- ordered Sn₀.₄Ge₀.₆Te (space group C2/m): vdW-DF volume 32.1 Å³/atom
- HfW₃Si₈ (space group Cmmm): PET-OMAD-S (machine-learned potential) (remark: without LO-TO splitting) highest Γ-point phonon frequency 395 cm^-1
- GaN, -0.5% (0001) biaxial strain: PBEsol static dielectric constant 10.3; vs measured: unstrained GaN (P63mc): static permittivity 9 (300 K)
- NiCo3Si8 (space group Cmmm): PBE density of states within about 0.4 eV of the Fermi energy 0.270 states/eV per atom
- Nb (space group Im-3m): PBEsol volume 17.5 Å³/atom; vs measured: volume 18.07 Å³/atom (diffraction)
- ordered Zr₀.₇₅Ti₀.₂₅N (space group P4/mmm), +0.75% (001) biaxial strain: PBE lowest Γ-point phonon frequency excluding acoustic modes (imaginary reported as negative) 136.5 cm^-1
- KLaRuO4 (space group I4mm), +3% biaxial strain in the (001) plane: PBE volume 14.5 Å³/atom
- Ge₇Si₅ (space group Cm), -1.2% (001) biaxial strain: PBEsol calculated VBM–CBM gap 0.31 eV
- BaSr2Ti3O9 (space group Cmmm), +1% biaxial strain in the (001) plane: MACE-MPA-0 (machine-learned potential) volume 12.7 Å³/atom
- ordered Sn₀.₅Si₂.₅C (space group Cm), -3% (001) biaxial strain: MACE-MPA-0 (machine-learned potential) elastic strain energy 13.09 meV atom⁻¹, mean biaxial stress (tension positive) -4.253 GPa
- Ag2FCl (space group R-3m), on the lattice of Ag2FBr: LDA calculated VBM–CBM gap 0.00 eV
- Ba₂AgAuBi₂ (space group P-6m2), -2% uniaxial deformation along [0001]: B3LYP calculated VBM–CBM gap 0.00 eV
- Hf4CN3 (space group Pm-3m), on the lattice of Nb4CN3: PBEsol density of states within about 0.2 eV of the Fermi energy 0.244 states/eV per atom
- Al₂NP (space group P-6m2): PBE+D3(BJ) reciprocal of the direction-averaged inverse hole effective mass 1.197 m_e
- Li₈VO₆ (space group R-3), +1.5% (0001) biaxial strain: PBE total magnetic moment per atom 0.07 μB/atom
- ordered HgSe₀.₈Te₀.₂ (space group I-4m2), +1.5% uniaxial deformation along [100]: PBEsol cell parameter along the c axis 30.51 angstrom, density 7.952 g/cm^3, average nearest-neighbor distance 2.685 angstrom, minimum distance from Se to its nearest neighbors 2.669 angstrom, maximum distance from Se to its first-shell neighbors 2.682 angstrom, strain averaged over the two transverse directions -0.560 %